crystal, space group, experiment, functional, remark, magnetic moment [μB/atom]
HfZnP, "C2/c, no. 15", -, r²SCAN+rVV10, -, 0.00
Ca2TiSe4, Fd-3m, -, r²SCAN, -, 0.00
rock-salt LaO, Fm-3m, -, r²SCAN, -, 0.00
Co3CuBeSi3, "R3, no. 146", -, r²SCAN, -, 0.00
Mn5Si3C, "P63/mcm, no. 193", -, r²SCAN, -, 1.34
Ni2N, P4/mmm, -, r²SCAN, -, 0.00
KBiScRuO6, R3, -, HSE06, -, 0.00
Ca4SnBi4, Cmce, -, r²SCAN, -, 0.00
Zr2SnO5, P-1, -, r²SCAN+rVV10, -, 0.00
YCu5O4, P2/c, -, r²SCAN+rVV10, -, 0.00
CrSbF10, "P21/c, no. 14", -, r²SCAN+U+rVV10, the magnetic order is undecided, 0.08
SrNbWO6, "P4/mmm, no. 123", -, r²SCAN, -, 0.00
Mg3Mn2N4, "C2/c, no. 15", -, r²SCAN, -, 0.00
La3V6Ge5, P2/m, -, r²SCAN, -, 0.00
Ti9N, "P-3m1, no. 164", -, r²SCAN, -, 0.00
Fe6CoPt, R-3m, -, r²SCAN, -, 2.40
LiPtSb, P63/mmc, -, LDA, -, 0.00
MoGe3P5, P21/m, -, r²SCAN+rVV10, -, 0.00
NaZnAl2N3, Pnnm, -, r²SCAN, -, 0.00
ScZrN, "P4/mmm, no. 123", -, r²SCAN, -, 0.00
Mn2CoGa, "P42/mnm, no. 136", "Mn2CoGa (F-43m): saturation moment per atom = 0.495 μB (polycrystal, 5 K, SQUID)", r²SCAN, -, 0.00
TmTe, P-6m2, -, r²SCAN, 4f moments left out, 0.41
Cr(BF4)F2, "P2/c, no. 13", -, r²SCAN+U, -, 0.00
ZrTi2C, "Pmmn, no. 59", -, r²SCAN, -, 0.00
CaCu3CoGe2TaO12, "P-1, no. 2", -, HSE06, the magnetic order is undecided, 0.05
Mg2NbN3, "P-3m1, no. 164", -, r²SCAN, -, 0.00
Sc2SnO4, "C2/c, no. 15", -, r²SCAN+rVV10, -, 0.00
SrMo8O12, "P4/mnc, no. 128", -, r²SCAN, -, 0.00
Cu5O4F, "P6/mmm, no. 191", -, r²SCAN, -, 0.20
Ba2ZrMoO6, "I4/mmm, no. 139", -, r²SCAN+U, -, 0.00
Th4FeC3, Amm2, -, r²SCAN, -, 0.00
Nb2Mn3Sn, "P63/mmc, no. 194", -, PBEsol, -, 0.00